Cr5InS8 (P1) by r2SCAN -> volume per atom 18 A^3/atom
Ag2CuNpO6 (C2/m) by r2SCAN -> volume per atom 13 A^3/atom
AlPd2Y2 (C2/c) by r2SCAN -> volume per atom 21 A^3/atom
CSc2 (P6_3/mmc) by r2SCAN -> volume per atom 18 A^3/atom
B2Cl4 (Pbca) by r2SCAN+rVV10 -> volume per atom 23 A^3/atom
Hf2ZnZr (P2/m) by r2SCAN -> volume per atom 20 A^3/atom
Mg5NiY (Cmcm) by r2SCAN -> volume per atom 21 A^3/atom
Br7Pu3Se (P3m1) by r2SCAN+rVV10 -> volume per atom 36 A^3/atom
CeF6Fr2Tl (Fm-3m) by r2SCAN+U -> volume per atom 24 A^3/atom
C16H14Cl2O2 (P-1) by r2SCAN+rVV10 -> volume per atom 10 A^3/atom
CuAgZnAl (P4mm) by r2SCAN -> volume per atom 14 A^3/atom
B2GeMn2Rh5 (P4/mbm) by r2SCAN -> volume per atom 12 A^3/atom
Ra2N2Br (C2/c) by r2SCAN+rVV10 -> volume per atom 27 A^3/atom
NiSb2F8 (C2/c) by r2SCAN+U -> volume per atom 17 A^3/atom
NaPd4P2 (Cmmm) by r2SCAN -> volume per atom 16 A^3/atom
Al2Li2Pt (R-3m) by r2SCAN -> volume per atom 14 A^3/atom
C18H16Cl2N4Pd (P-1) by r2SCAN+rVV10 -> volume per atom 10 A^3/atom; vs measured: volume 10.83 Å³/atom (293 K, diffraction)
AuCaS3Y (Cmcm) by r2SCAN -> volume per atom 22 A^3/atom
AlF6Y (Fm-3m) by r2SCAN -> volume per atom 16 A^3/atom
AlKS4Si (I-4) by r2SCAN+rVV10 -> volume per atom 25 A^3/atom
Ba2PtS6U (I4/m) by r2SCAN+rVV10 -> volume per atom 25 A^3/atom
Cl6CoMnRb (P1) by r2SCAN+U+rVV10 -> volume per atom 28 A^3/atom
Hf2PS (R3m) by r2SCAN -> volume per atom 18 A^3/atom
C2H3N5O2 (P212121) by r2SCAN+rVV10 -> volume per atom 9 A^3/atom; vs measured: volume 9.82 Å³/atom (293 K, diffraction)